DFT (PBE) gives MnFePtCo₅ (Pmmm, No. 47) a lattice constant a of 3.616 Å, a lattice constant b of 5.125 Å, a lattice constant c of 5.155 Å, a density of 10.44 g/cm³, a mean distance to the nearest neighbour of 2.489 Å and a shortest distance from Pt to its first shell of neighbours of 2.563 Å. DFT (PBEsol) gives PtSTe (Cm, No. 8) a lattice constant a of 10.41 Å, a lattice constant b of 7.583 Å, a lattice constant c of 8.343 Å, a density of 9.091 g/cm³, a mean distance to the nearest neighbour of 2.488 Å and a β of the conventional cell of 128.1 °. DFT (PBE) gives ZrMoN₂ (P3̄m1, No. 164) (+1% uniaxial strain along [1-100]) a lattice constant a of 2.992 Å, a lattice constant c of 5.836 Å, a density of 7.947 g/cm³, a mean distance to the nearest neighbour of 2.233 Å, a shortest distance from Zr to its first shell of neighbours of 2.306 Å and a longest distance from Zr to its first shell of neighbours of 2.309 Å. DFT (PBE) gives TaNbN₂ (P3m1, No. 156) a lattice constant a of 3.131 Å, a lattice constant c of 15.27 Å, a density of 11.60 g/cm³ and a mean distance to the nearest neighbour of 2.198 Å. In the lab, unstrained KMgSb (P4/nmm) shows a = 4.812, c = 8.202 Å (diffraction). DFT-LDA gives KMgSb (P4/nmm) (-1.5% biaxial strain in the (110) plane) a lattice constant a of 4.706 Å, a lattice constant c of 7.927 Å, a density of 3.503 g/cm³, a mean distance to the nearest neighbour of 3.075 Å, a shortest distance from Mg to its first shell of neighbours of 2.871 Å and a longest distance from Mg to its first shell of neighbours of 2.871 Å. DFT (PBEsol) predicts that WMo₇N₈ (P6̄m2, No. 187) has a lattice constant a of 2.833 Å, a lattice constant c of 22.64 Å, a density of 10.21 g/cm³, a mean distance to the nearest neighbour of 2.143 Å, a shortest distance from N to its first shell of neighbours of 2.120 Å and a longest distance from N to its first shell of neighbours of 2.226 Å. DFT-LDA gives Mn₂FeNi₃ (Cmmm, No. 65) a lattice constant a of 3.338 Å, a lattice constant b of 10.13 Å, a lattice constant c of 3.583 Å, a density of 9.374 g/cm³ and a mean distance to the nearest neighbour of 2.342 Å. Measurements on unstrained YAl2Si2 (P-3m1) find a = 4.195, c = 6.581 Å (diffraction). DFT (r2SCAN) gives YAl₂Si₂ (P3̄m1, No. 164) (+2.4% uniaxial strain along [1-100]) a lattice constant a of 4.248 Å, a lattice constant c of 6.566 Å, a density of 3.272 g/cm³, a mean distance to the nearest neighbour of 2.597 Å, a shortest distance from Al to its first shell of neighbours of 2.504 Å and a longest distance from Al to its first shell of neighbours of 2.526 Å. When AlNbO4 (C2/m) is measured, a = 12.156, b = 3.735, c = 6.489 Å (X-ray powder diffraction, on the paper's own axes). DFT (PBE) predicts that monoclinic aluminium niobate (C2/m, No. 12) (+0.5% uniaxial strain along [100]) has a lattice constant a of 12.31 Å, a lattice constant b of 3.783 Å, a lattice constant c of 6.532 Å, a density of 4.221 g/cm³, a mean distance to the nearest neighbour of 1.871 Å and a shortest distance from Al to its first shell of neighbours of 1.867 Å. DFT (r2SCAN) predicts that InAlN2 (Pna21) has a lattice constant a of 5.715 Å, a lattice constant b of 6.647 Å, a lattice constant c of 5.361 Å, a density of 5.539 g/cm³, a mean distance to the nearest neighbour of 1.954 Å and a shortest distance from N to its first shell of neighbours of 1.881 Å. DFT (PBEsol) gives a sheet of TaSnS4 (-1.5% uniaxial strain in its plane, at right angles to a shortest lattice vector) a lattice constant a of 3.511 Å, a lattice constant b of 6.330 Å, a mean distance to the nearest neighbour of 2.474 Å, a height between the outermost atoms of 2.904 Å, a shortest distance from S to its first shell of neighbours of 2.439 Å and a longest distance from S to its first shell of neighbours of 2.606 Å. DFT (PBE) predicts that Hf3ZrO8 (P-42m) (+0.5% uniaxial strain along [001]) has a lattice constant a of 5.085 Å, a lattice constant c of 5.268 Å, a density of 9.200 g/cm³, a mean distance to the nearest neighbour of 2.061 Å, a shortest distance from O to its first shell of neighbours of 2.055 Å and a longest distance from O to its first shell of neighbours of 2.082 Å. DFT (PBEsol) gives Li₈WO₆ (R3̄, No. 148) a lattice constant a of 5.370 Å, a lattice constant c of 15.30 Å, a density of 4.372 g/cm³ and a mean distance to the nearest neighbour of 1.913 Å. DFT (PBE) predicts that Mg₆ZnO₇ (R3̄m, No. 166) (+1.6% uniaxial strain along [0001]) has a lattice constant a of 3.006 Å, a lattice constant c of 52.45 Å, a density of 3.922 g/cm³, a mean distance to the nearest neighbour of 2.133 Å, a shortest distance from Mg to its first shell of neighbours of 2.118 Å and a longest distance from Mg to its first shell of neighbours of 2.136 Å. DFT (PBEsol) predicts that LaAs2AlO6 (R3) (at 7.5 GPa) has a lattice constant a of 5.621 Å, a lattice constant c of 13.14 Å, a density of 5.705 g/cm³ and a mean distance to the nearest neighbour of 1.917 Å. PBE+U gives BiNi₂GaO₆ (R3, No. 146) a lattice constant a of 5.262 Å and a lattice constant c of 14.09 Å. Measurements on unstrained EuAl2Si2 (P-3m1) find a = 4.18, c = 7.252 Å (295 K, powder X-ray diffraction). DFT (PBE) gives EuAl₂Si₂ (P3̄m1, No. 164) (+1% uniaxial strain along [0001]) a lattice constant a of 4.184 Å, a lattice constant c of 7.072 Å, a density of 4.059 g/cm³, a mean distance to the nearest neighbour of 2.628 Å, a shortest distance from Al to its first shell of neighbours of 2.520 Å and a longest distance from Al to its first shell of neighbours of 2.595 Å. DFT (r2SCAN) gives CsLiAu₂Cl₆ (I4̄m2, No. 119) (at 4.5 GPa) a lattice constant a of 7.001 Å, a lattice constant c of 10.06 Å, a density of 5.026 g/cm³, a shortest distance from Cs to its first shell of neighbours of 3.505 Å, a longest distance from Cs to its first shell of neighbours of 3.531 Å and a change in volume of -15.18 %. Experimentally, unstrained AlCu (η, C2/m) has a density of 5.31 g/cm³. DFT-LDA gives eta2-AlCu (+2.4% uniaxial strain along [001]) a lattice constant a of 11.86 Å, a lattice constant b of 3.990 Å, a lattice constant c of 6.930 Å, a density of 5.632 g/cm³, a mean distance to the nearest neighbour of 2.427 Å and a shortest distance from Cu to its first shell of neighbours of 2.348 Å. Measurements on NaSbF6 (Fm-3m) find a = 8.184 Å (NaSbF6 type, cubic). DFT (PBEsol) gives NaSbF₆ (sodium hexafluoroantimonate(V)) (Fm3̄m, No. 225) a lattice constant a of 8.427 Å, a density of 2.872 g/cm³, a mean distance to the nearest neighbour of 1.958 Å, a shortest distance from F to its first shell of neighbours of 1.909 Å and a longest distance from F to its first shell of neighbours of 1.909 Å. DFT (PBE) gives CdZnSSe (Cm, No. 8) a lattice constant a of 15.27 Å, a lattice constant b of 4.102 Å, a lattice constant c of 9.845 Å, a density of 4.839 g/cm³, a mean distance to the nearest neighbour of 2.446 Å and a β of the conventional cell of 105.4 °. DFT (PBE) gives Ti₂NbN₃ (P3̄m1, No. 164) a lattice constant a of 3.033 Å, a lattice constant c of 7.523 Å, a density of 6.391 g/cm³, a mean distance to the nearest neighbour of 2.136 Å, a shortest distance from Ti to its first shell of neighbours of 2.118 Å and a longest distance from Ti to its first shell of neighbours of 2.138 Å. DFT (PBE) predicts that Pb₂SeS (P4/mmm, No. 123) has a lattice constant a of 4.327 Å, a lattice constant c of 6.114 Å, a density of 7.622 g/cm³, a mean distance to the nearest neighbour of 3.057 Å, a shortest distance from S to its first shell of neighbours of 3.057 Å and a longest distance from S to its first shell of neighbours of 3.060 Å. DFT (PBE) gives In₂NAs (P3m1, No. 156) a lattice constant a of 3.937 Å, a lattice constant c of 19.81 Å, a density of 5.967 g/cm³, a mean distance to the nearest neighbour of 2.337 Å, a shortest distance from In to its first shell of neighbours of 2.176 Å and a longest distance from In to its first shell of neighbours of 2.637 Å. DFT (PBEsol) predicts that Zr5CN4 (C2/m) (+3% biaxial strain in the (001) plane) has a lattice constant a of 11.06 Å, a lattice constant b of 3.335 Å, a lattice constant c of 7.862 Å, a density of 6.946 g/cm³, a mean distance to the nearest neighbour of 2.275 Å and a shortest distance from Zr to its first shell of neighbours of 2.263 Å. Experimentally, unstrained CoFe (wairauite, Pm-3m) has a density of 8.2 g/cm³. DFT (PBEsol) gives CoFe (Cmmm, No. 65) (+4.5% uniaxial strain along [100]) a lattice constant a of 2.915 Å, a lattice constant b of 3.934 Å, a lattice constant c of 3.887 Å, a density of 8.554 g/cm³, a mean distance to the nearest neighbour of 2.429 Å and a shortest distance from Fe to its first shell of neighbours of 2.429 Å. DFT (PBE) predicts that Dy₂Pt₂Ni₃Sn₃ (Ibam, No. 72) has a lattice constant a of 11.41 Å, a lattice constant b of 11.44 Å and a lattice constant c of 5.963 Å. PBE+U gives Ba₅Mn₂BiO₁₀ (I4/mmm, No. 139) a lattice constant a of 5.626 Å and a lattice constant c of 18.69 Å. rev-vdW-DF2 predicts that Sn₂S₃O₁₂ (R3̄, No. 148) has a lattice constant a of 8.512 Å, a lattice constant c of 22.83 Å, a density of 3.656 g/cm³, a mean distance to the nearest neighbour of 1.571 Å, a shortest distance from S to its first shell of neighbours of 1.452 Å and a longest distance from S to its first shell of neighbours of 1.529 Å. DFT (PBEsol) predicts that PdAuSn₈ (C222, No. 21) (+0.8% uniaxial strain along [010]) has a lattice constant a of 6.445 Å, a lattice constant b of 11.60 Å, a lattice constant c of 6.483 Å, a density of 8.585 g/cm³, a mean distance to the nearest neighbour of 2.795 Å and a shortest distance from Au to its first shell of neighbours of 2.854 Å. DFT (PBEsol) predicts that SnSiO₄ (Cmmm, No. 65) (+1.6% biaxial strain in the (001) plane) has a lattice constant a of 6.379 Å, a lattice constant b of 6.539 Å, a lattice constant c of 2.927 Å, a density of 5.735 g/cm³, a mean distance to the nearest neighbour of 1.858 Å and a shortest distance from O to its first shell of neighbours of 1.801 Å. DFT (PBEsol) predicts that MnPt₂Ni₉ (P3̄m1, No. 164) has a lattice constant a of 5.053 Å, a lattice constant c of 6.195 Å, a density of 11.80 g/cm³ and a mean distance to the nearest neighbour of 2.507 Å.